Simulation summary

- WRu2Pt in Amm2: DFT (PBEsol) DOS within ~0.2 eV of EF 0.778 states/eV per atom
- PbAg2GeS3Se in P21: optB88-vdW (remark: doubtful: it includes the strain energy of another functional's geometry) formation energy per atom -0.38 eV atom⁻¹
- Bi2GeN in P63/mmc: MACE-MPA-0 (machine-learned potential) atomic volume 22.1 A^3/atom
- MoP in P63/mmc: HSE12s+SOC atomic volume 14.0 A^3/atom; vs expt.: MoP (P-6m2): volume 14.35 Å³/atom (diffraction)